Computed values

Fe3Pd3Pt2 [P-4m2] (in the Fe3Pt2Ni3 lattice) was studied in WC, where its theoretical electronic band gap equals 0.00 eV.

Within TPSSh, Mg4MnCd3S4Te4 [Cm] (+4.5% uniaxial strain along [010], other dimensions held) is found to have a theoretical electronic band gap of 2.07 eV.

CCoSc [P42/mmc] (collinear AFM, moments changing sign from one (001) plane to the next) was studied in GGA-PBEsol, where its theoretical electronic band gap equals 0.00 eV.

BaCu2Si [R3m] was studied in HSE, where its theoretical electronic band gap equals 0.00 eV.

Experimentally, GaTe (C2/m) at ambient pressure has a band gap of 1.66 eV (298 K). rock-salt gallium telluride (P = 4 GPa) was studied in v2-sregTM, where its theoretical electronic band gap equals 0.00 eV.

Hf2La2O5Se2 [I4/mmm] (ε_biax = +1.5% in the (001) plane, all other strains zero) was studied in HSE, where its theoretical electronic band gap equals 3.01 eV.

Within WC, AgAl3Ba2Cd4 [P-4m2] is found to have a theoretical electronic band gap of 0.00 eV.

Within RS-DDH, OSe3Te [P1] (P = 1 GPa) is found to have a theoretical electronic band gap of 1.37 eV.

Within HSEsol, Co6W7 [R-3m] (ε_biax = +2.4% in the (10-10) plane, all other strains zero) is found to have a theoretical electronic band gap of 0.00 eV.

Within r²SCAN, AlCr4Mo [F-43m] (+0.75% [110] uniaxial strain) is found to have a theoretical electronic band gap of 0.00 eV.

Within HSE, carbon dioxide (CO2) [P42/mnm] (initial structure: P42/mnm) is found to have a theoretical electronic band gap of 8.43 eV.

AgCoCuIr [Pmm2] was studied in HSE12s (remark: doubtful: it relaxed to a cell whose proportions differ from the given one's by over 8%), where its theoretical electronic band gap equals 0.00 eV.

Within HSE, CaGdPTe [R3m] is found to have a theoretical electronic band gap of 0.85 eV.

Within optB88-vdW, O10Pb4Zr3 [I4/mmm] is found to have a theoretical electronic band gap of 2.20 eV.

Fe2In5Zr [I4/mmm] was studied in PBEsol+DMFT, where its theoretical electronic band gap equals 0.00 eV.

IrMnRhV [Pmmm] (ε_biax = +4.5% in the (001) plane, all other strains zero) was studied in PBEsol+DMFT, where its theoretical electronic band gap equals 0.00 eV.

Measurements on Os2Sc (C14, P63/mmc) find a band gap of 0 eV (a metal, no gap). Within GGA-PBEsol, Os2Sc [Fd-3m] is found to have a theoretical electronic band gap of 0.00 eV.

InO6PbSbSr [F-43m] (in the PbSrBiSbO6 lattice) was studied in r²SCAN, where its theoretical electronic band gap equals 0.92 eV.

Cu2ZnSnS4 [I-4] (-3.6% uniaxial strain along [110], other dimensions held) was studied in HSE, where its theoretical electronic band gap equals 1.53 eV.

C7H5Br2NO2 [P-1] (+2% uniaxial strain along [010]) was studied in M05-2X, where its theoretical electronic band gap equals 6.41 eV.

Within r²SCAN, Ba6MgO2Pb [Fm-3m] (ε_biax = +2% in the (001) plane) is found to have a theoretical electronic band gap of 0.00 eV.

CaCdHP [P63mc] (ε_biax = +2% in the (0001) plane, all other strains zero) was studied in r²SCAN, where its theoretical electronic band gap equals 1.54 eV.

thiourea (CH4N2S) [Pnma] (P = 2 GPa) was studied in r²SCAN+D4, where its theoretical electronic band gap equals 3.51 eV.

Within PBEsol+DMFT, CoNi6Rh [P4/mmm] is found to have a theoretical electronic band gap of 0.00 eV.

Within mBEEF, InBrI2 [P-1] (at 4 GPa) is found to have a theoretical electronic band gap of 1.21 eV.

Co3Hf2Mn [R-3m] (ε_biax = -1.5% in the (0001) plane) was studied in OFR2, where its theoretical electronic band gap equals 0.00 eV.

Within HSE, magnesium aluminate (MgAl2O4) [R3m] is found to have a theoretical electronic band gap of 6.69 eV.

Nb2Pd3Pt [Pmm2] was studied in DFT-LDA, where its theoretical electronic band gap equals 0.00 eV.

Within HISS, Nb3Ru4Ti [I4/mmm] is found to have a theoretical electronic band gap of 0.00 eV.

C2H6Se6 [P21/c] (P = 2 GPa) was studied in PBE0 (remark: doubtful), where its theoretical electronic band gap equals 1.09 eV.

AsLa4PTe2 [Pmm2] (ε_biax = -3% in the (001) plane) was studied in optB86b-vdW, where its theoretical electronic band gap equals 0.00 eV.

In the lab, CGaMo2 (P63/mmc) shows a band gap of 0 eV (a metal, no gap). Within HSE12s, CGaMo2 [R-3m] is found to have a theoretical electronic band gap of 0.00 eV.